Calculated properties

[r2SCAN+rVV10] trigonal Se10Sn2TiZr2 [P3m1, No. 156]: volume = 25 Å³ per atom
[LAK] Pb2TiSnO6 [Pmm2] (remark: doubtful: it includes the strain energy of another functional's geometry): E_f = -2.2 eV/atom
[GGA-PBEsol] orthorhombic CuGaSe4Zn2 [Fmm2, No. 42]: strong optical absorption onset E_onset at 10 μm⁻¹ = 1.946 eV, reflectance at 589 nm = 34.41 %, refractive index at 589 nm = 3.617, k at 589 nm = 0.861, refractive index at 193 nm = 1.985, k at 193 nm = 2.377
[GGA-PBEsol] HgIn2S4 [I-4]: volume = 25 Å³ per atom; vs measured: HgIn2S4 (Fd-3m): volume 22.57 Å³/atom (diffraction)
[HSE06+D3] monoclinic Pt2S2Se4Ti [Cm, No. 8], +1.5% shear deformation between [100] and [010]: calculated energy gap = 1.1 eV
[HSE] trigonal IKNiO6 [P312, No. 149], uniaxial strain ∥ [0001]: +2.4% (remark: doubtful: two programs disagree under PBEsol): median optical transition energy = 6.430 eV
[v2-sregTM] Cs3AsS4 [I-43m]: me* = 0.57 m_e
[SevenNet-0 (machine-learned potential)] tetragonal Ag3CuS2 [I41/a, No. 88], (001) biaxial strain, ε = -1.6%: strain energy = 1.114 meV per atom, mean biaxial stress (tension positive) = -0.523 GPa
[rVV10] triclinic C26H10N4 [P-1, No. 2], at 8 GPa (remark: doubtful: the cell isn't fully relaxed): volume = 8 Å³ per atom; vs measured: C26H10N4 (P-1) at ambient pressure: volume 12.45 Å³/atom (100 K, diffraction)
[r²SCAN] tetragonal Al2CSr4 [I41/amd, No. 141]: near-Fermi-level density of states (DOS, window half-width ≈ 0.4 eV) = 0.860 states/eV per atom
[HSE] monoclinic Cl6InK4Tl [C2/m, No. 12], (010) biaxial strain, ε = +1%: calculated Eg (direct) = 4.365 eV, strain energy = 0.597 meV per atom, mean biaxial stress (tension positive) = 0.288 GPa
[GGA-PBEsol] rhombohedral Ag2Co2Cu3 [R3m, No. 160], at 9 GPa: relative volume change = -4.898 %
[WC] tetragonal ordered HfGe0.5Si0.5O4 [P-4m2, No. 115], (001) biaxial strain, ε = +1.5%: me* = 0.58 m_e
[r2SCAN+D3(BJ)] monoclinic C2H9N4O4As [Cc, No. 9]: lattice parameter a = 6.637 angstrom, cell length c = 16.40 angstrom, volumetric mass density = 2.091 g/cm³, average nearest-neighbor distance = 1.162 angstrom, interaxial angle β in the conventional cell = 96.57 degrees, min. N–1NN distance = 1.012 angstrom
[rVV10] triclinic C42F28 [P-1, No. 2]: E_f = -0.7 eV/atom
[PET-OMAD-S (machine-learned potential)] PdAu3Ga6 [P3m1], at 8 GPa: volume = 17 Å³ per atom